First-principles data

formula, space group, case, functional, remark, result, lab value
RbCsAu4P2, I-4m2, -, DFT-PBEsol, -, isotropic aggregate V_S 0.911 km/s; Debye temperature from elastic constants 97.37 K, -
Hf3Cu2, I4/mmm, at 4 GPa, DFT (r2SCAN), -, atomic volume 17.3 Å³ per atom, -
YAg5, F-43m, -, DFT-PBEsol, -, bulk modulus B 103 GPa, -
NbHfCN, R3m, -, DFT (r2SCAN), -, atomic volume 11.5 Å³ per atom, -
LuCo4Ga, F-43m, -, mBEEF, -, magnetic moment per atom 0.80 μB/atom, -
Zr2AgAl, I4/mmm, -, DFT (r2SCAN), doubtful, out-of-plane (c-axis) ρλ product 17.21 10⁻¹⁶ Ω m², -
Au3Rh, Pm-3m, -, DFT-PBEsol, -, Poisson's ratio (Voigt–Reuss–Hill average) 0.422; polycrystalline longitudinal sound velocity 3.666 km/s; isotropic aggregate V_S 1.345 km/s; Debye temperature from elastic constants 180.1 K, -
Ba2Ir2CoRhB4, C222, -, HSEsol, -, computed band gap 0.00 eV, -
SrAl4S7, C2/c, -1% uniaxial strain along [010], DFT (r2SCAN), without LO-TO splitting, highest Γ-point phonon frequency 529 1/cm, -
TaRu5Al4, P4/mmm, -, WC, -, N(E) within ~0.2 eV of E_F 0.589 states/eV per atom, -
Zr4CoPd, P4/mmm, -, DFT (r2SCAN), without LO-TO splitting, highest Γ-point phonon frequency 226 1/cm, -
TiVC, I41md, -, DFT (LDA), -, N(E) within ~0.4 eV of E_F 0.730 states/eV per atom, -
Y2ScPt6Pd3, C2/m, "+1.5% biaxial strain in the (010) plane, other dimensions held", PET-MAD-S 1.6 (machine-learned potential), -, minimum optical phonon frequency ω_min at the Γ point (imaginary modes negative) 59.80 1/cm, -
MgZn3S2Te2, Amm2, -, HISS, -, computed smallest valence-to-conduction band gap at the same k-point 2.308 eV; direction-averaged hole mass m_h (harmonic mean) 0.369 m₀, -
Ga3AlP2As2, Fmm2, -, WC, -, atomic volume 21.9 Å³ per atom, -
PtB, P63/mmc, -, PET-OMat-S (machine-learned potential), -, atomic volume 11.1 Å³ per atom, volume 9.91 Å³/atom (diffraction)